Computed values

Crystal & Symmetry & experiment & Theory & Result \\
\hline
tetragonal MnGaAl & P4/nmm, no. 129 & - & DFT (r2SCAN) & hyperbolic bandwidth 0.00 eV; C* value in CIELAB colour space 2; lightness in CIE L*a*b* colour space 76; a* (+ red, − green) 1; CIELAB b* -2; lowest principal plasma energy 3.02 eV \\
ZrNbO4F & P2221 & - & a calculation of effective masses (r2SCAN on HSE06's structure, without spin-orbit coupling) & m*$_{DOS}$,e 3.56 m0; valence-band DOS effective mass 2.77 m0; mean hole effective mass m$_{h}$* 2.04 m0; minimum energy separation to the next conduction band for states near the CBM 0.08 eV; electron effective mass in the lightest direction 0.90 m0; largest principal value of the conduction-band effective mass tensor 33.98 m0 \\
TiOF & P4/mmm & - & DFT-LDA & V/N 10.2 Å³ per atom \\
orthorhombic Al$_{8}$SiO$_{14}$ & Pmc2$_{1}$, no. 26 & - & DFT (r2SCAN) & volumetric mass density 2.99 g/cm3; energy relative to the most stable decomposition products 104 meV per atom; cohesive energy per atom 6.35 eV/atom \\
rhombohedral BaTiO3 & R3m & BaTiO3 (P4mm): band gap 3.2 eV (undoped) & G0W0 with spin-orbit coupling & calculated energy gap 4.24 eV \\
AuCu3-type YPd$_{3}$ & - & - & DFT (r2SCAN) & shear modulus G 58 GPa; Young's modulus E 154 GPa \\
tetragonal RbCO & I4/mmm, no. 139 & - & DD-r2SCANH with spin-orbit coupling & minimum direct energy gap less the fundamental gap with the dielectric-dependent hybrid DD-r²SCANH 0.02 eV \\
Ag2SnTe2Se & Cmc21 & - & DFT (r2SCAN) & BTE-calculated LTC along the a axis at 300 K using r2SCAN 0.63 W/mK; κ$_{lat}$,b (300 K, BTE, r2SCAN) 0.61 W/mK; c-axis lattice thermal conductivity at 300 K from the Boltzmann transport equation with r2SCAN 0.69 W/mK; κ-weighted median phonon MFP (r2SCAN, BTE, 300 K) 37.8 nm; isotope-pure κ$_{ph}$ at T = 300 K, averaged over directions (BTE, r2SCAN) 0.65 W/mK; four-phonon scattering rate of heat-carrying phonons normalized to their total rate at 300 K (Boltzmann equation, r2SCAN functional) 29.9 % \\
orthorhombic Mg$_{5}$Se$_{4}$S & Immm, no. 71 & - & Boltzmann equation in r2SCAN & relative coherence contribution to the lattice thermal conductivity at 300 K (r2SCAN) 6.33 %; ratio of largest to smallest principal lattice thermal conductivity at 300 K from the phonon Boltzmann equation at the r²SCAN level 1.25; minimum over directions of the lattice thermal conductivity κ$_{l}$ at 300 K from r2SCAN Boltzmann transport 5.16 W/mK; r2SCAN average phonon linewidth-to-frequency ratio at 300 K 3.3 %; lattice thermal conductivity (κ$_{xx}$ + κ$_{yy}$ + κ$_{zz}$)/3 at 300 K (r2SCAN, BTE) 5.74 W/mK \\
hexagonal Rb$_{3}$Se$_{2}$S & P$\bar{6}$2m, no. 189 & - & r2SCAN+rVV10 & volumetric mass density 3.37 g/cm3; energy relative to the most stable decomposition products 8 meV per atom; cohesive energy per atom 2.93 eV/atom \\
rhombohedral CaTiAs$_{2}$ & R$\bar{3}$m, no. 166 & - & DFT (r2SCAN) & incompressibility 78 GPa \\
tetragonal bismuth tantalate & I4$_{1}$/amd, no. 141 & BiTaO4 (P-1): band gap 3.06 eV (powder, UV-vis diffuse reflectance) & DD-r2SCANH with spin-orbit coupling & calculated energy gap 4.26 eV \\